Task: estimate the WC result for Sc₃AlN₄ (No. 221).
Answer: theoretical energy gap 0.32 eV

Q: What does r²SCAN give for Hf₃CoPd₂Ge₃ (No. 38) (+2.25% [010]/[100] shear strain)?
A: The theoretical energy gap is 0.00 eV.

When unstrained BaTiO3 (Pm-3m) is measured, the band gap is 3.41 eV (thermal gap from high-temperature equilibrium conductivity (above 600 C), conductivity minimum vs PO2).
Q: What does vdW-DF-C09 give for cubic BaTiO3 (Pm-3m) (+1.5% uniaxial strain along [110])?
A: The theoretical energy gap is 1.70 eV.

Task: estimate the PBEsol+SOC result for Ta₃As₅ (No. 47).
Answer: theoretical energy gap 0.00 eV

Task: estimate the HSE06@PBE result for SnPbCd₂Zn₄Te₈ (No. 6) (+2.4% (010) biaxial strain).
Answer: theoretical energy gap 1.36 eV

Task: estimate the GGA-PBEsol result for CaPbHf₂O₆ (No. 38).
Answer: theoretical energy gap 3.19 eV

Measurements on unstrained BiSb3Te6 (alloy, R-3m) find a band gap of 0.17 eV (FTIR absorption edge).
Task: estimate the r2SCAN+rVV10 result for BiSb₃Te₆ (No. 160) (-1.5% (0001) biaxial strain) (remark: doubtful: the gap is so narrow that the bands may be crossed or inverted).
Answer: theoretical energy gap 0.10 eV

Task: estimate the GGA-PBE result for Zn₂In₃AlO₈ (No. 166).
Answer: theoretical energy gap 1.73 eV

Task: estimate the r²SCAN result for BiGaAl₂Sb₄ (No. 115) (at the lattice parameters of InGaAl₂Sb₄).
Answer: theoretical energy gap 0.21 eV

Q: What does GW (G0W0@PBEsol) give for ZrNbNO₃ (No. 4)?
A: The theoretical energy gap is 3.63 eV.

Task: estimate the AM05 result for NaBH₄ (sodium tetrahydridoborate) (No. 63).
Answer: theoretical energy gap 6.48 eV

Q: What does GGA-PBEsol give for PbGeSi2O8 (P3m1)?
A: The theoretical energy gap is 1.38 eV.

Task: estimate the revPBE result for TiNb₂MoN₄ (No. 156).
Answer: theoretical energy gap 0.00 eV

Task: estimate the LDA result for TiMoRu₂Si₂ (No. 26).
Answer: theoretical energy gap 0.00 eV

Q: What does PBE0 give for TiGeC₂ (No. 186) (+1.6% (0001) biaxial strain)?
A: The theoretical energy gap is 2.87 eV.

Q: What does vdW-DF-C09 give for a two-dimensional (2D) nanosheet of HfSnS₂Se₂?
A: The theoretical energy gap is 0.00 eV.